According to DFT (LDA), hexagonal MoSeTe (space group P-6m2, hexagonal) has a bulk modulus of 51 GPa. According to DFT-PBEsol, cubic SnSiO3 (space group Pm-3m, cubic) has a lowest optical phonon at the zone centre (negative if imaginary) of -78.48 cm⁻¹. According to DFT-PBEsol, tetragonal BaRu2Sb2S (space group P4/mmm, tetragonal) has a density of 7.655 g/cm³, a mean distance to the nearest neighbour of 2.606 Å, a lattice constant a of 4.585 Å, a lattice constant c of 6.345 Å and a mean distance from the Ru site to its 2 nearest neighbours of 2.293 Å. At the MACE-MPA-0+D3(BJ) (machine-learned potential) level, SnO2 (space group C2/c) shows a volume of 15.1 Å³/atom. When SnO2 (P42/mnm) is measured, the volume is 11.92 Å³/atom (diffraction). At the DFT-PBE level, Nb2SiC (space group P4/mmm) (+2% biaxial strain in the (001) plane) shows a strain normal to the (001) plane of -0.676 %. According to PET-OMat-S (machine-learned potential), δ′-Ti2N (space group I41/amd, tetragonal) (+0.75% biaxial strain in the (001) plane) has a volume of 12.9 Å³/atom. When unstrained Ti2N (I41/amd) is measured, the volume is 12.58 Å³/atom (diffraction). According to r²SCAN+D3(BJ), rhombohedral InGaSSe (space group R3m, rhombohedral) has a lattice constant a of 3.797 Å, a lattice constant c of 48.57 Å, a density of 4.856 g/cm³ and a mean distance to the nearest neighbour of 2.492 Å. At the MACE-MPA-0 (machine-learned potential) level, monoclinic PdNi3SiGe3 (space group Pm, monoclinic) (remark: without LO-TO splitting) shows a highest zone-center phonon of 295 cm-1. At the DFT-r2SCAN level, hexagonal Ti3Pt3GeSi2 (space group P-62m, hexagonal) (+2% biaxial strain in the (0001) plane, other dimensions held) shows an energy relative to the unstrained cell of 15.32 meV/atom and a mean in-plane stress, positive in tension of 7.878 GPa. At the DFT (LDA) level, rhombohedral GaAlO3 (space group R-3, rhombohedral) (-1.2% uniaxial strain along [0001]) shows a hole mass (harmonic mean over directions) of 1.619 m_e. At the DFT-r2SCAN level, trigonal LaAl2Ge2 (space group P-3m1, trigonal) (+1.5% biaxial strain in the (0001) plane) shows a volume of 22.9 Å³/atom. When unstrained LaAl2Ge2 (P-3m1) is measured, the volume is 22.43 Å³/atom (diffraction). According to DFT-PBEsol, ZnSiO3 (space group Imm2) (-2% biaxial strain in the (010) plane) has a longest distance from O to its first shell of neighbours of 2.033 Å and a strain normal to the (010) plane of 1.320 %. According to DFT-PBEsol, hexagonal Ta2VN3 (space group P-6, hexagonal) has a lattice constant a of 5.085 Å, a lattice constant c of 2.819 Å, a density of 11.97 g/cm³ and a mean distance to the nearest neighbour of 2.046 Å. At the DFT-PBEsol level, trigonal HfGeSi2O8 (space group P3m1, trigonal) shows an electron effective mass of 0.67 m_e. At the PET-MAD-S 1.6 (machine-learned potential) level, tetragonal ordered KBr0.5Cl0.5 (space group P4/mmm, tetragonal) shows a formation energy of -2.12 eV/atom. At the PBEsol+D3(BJ) level, trigonal HgZn3Se2Te2 (space group P3m1, trigonal) (-3% biaxial strain in the (0001) plane) shows an energy relative to the unstrained cell of 13.77 meV/atom and a mean in-plane stress, positive in tension of -2.869 GPa.